Computed values

NaCuO2 (sodium cuprate(III)) (C2/m, No. 12), (10-1) facet by r2SCAN+U+rVV10 -> IP 5.83 eV
Y15ThO24 (R-3) by r2SCAN -> formation energy -3.84 eV per atom
Al1 Cu3 Ho3 Si2 (Amm2, No. 38) by r2SCAN -> K_0 102 GPa
RhCuGa2 (Cmme) by r2SCAN+rVV10 -> formation energy -0.49 eV per atom
Ca3ZnFe12Ti16O48 (Cm) by r2SCAN+U -> V/N 10.5 Å³/atom
As4 Ge5 (Pnma, No. 62) by r2SCAN -> magnetic moment per atom 0.00 μB per atom
Al1 La1 O5 Sr2 (Ima2, No. 46) by r2SCAN+U, at the ground state's structure -> estimated energy separation from the Ce³⁺ 5d state to the conduction band minimum 0.64 eV
Ba5Ta2O10 (C2) by r2SCAN -> shear modulus 51 GPa, Young modulus 128 GPa
EuB2O4 (europium(II) metaborate) (P21/c, No. 14) by r2SCAN -> V/N 10.1 Å³/atom; vs experimental value: EuB2O4 (Pbcn): volume = 12.34 Å³/atom (diffraction)
Ga2 Se1 Te1 (Pmma, No. 51) by HSE06+D3 -> formation energy -0.52 eV per atom
Cd6 F24 H16 In1 N4 Na1 Rb4 (P-1, No. 2) by r2SCAN+rVV10 -> V/N 11.8 Å³/atom
SnSi7 (I-42m) by HSE06 -> calculated lowest direct bandgap 1.15 eV, calculated E_g (with SOC) 0.94 eV
CdSiN2 (Pna21), (010) surface by r2SCAN+rVV10 -> surface formation energy 2.16 J/m^2
Al1 In2 Li1 Sb2 Te2 (P-421m, No. 113) by HSE06 -> calculated E_g 1.27 eV
GaTaO4 (C2/m) by r2SCAN -> calculated E_g 4.71 eV; vs experimental value: GaTaO4 (P2/c): band gap = 4.61 eV (powder, diffuse reflectance)
Hf1 O28 Pa4 Si3 V4 (R3, No. 146) by HSE06 -> calculated lowest direct bandgap 4.53 eV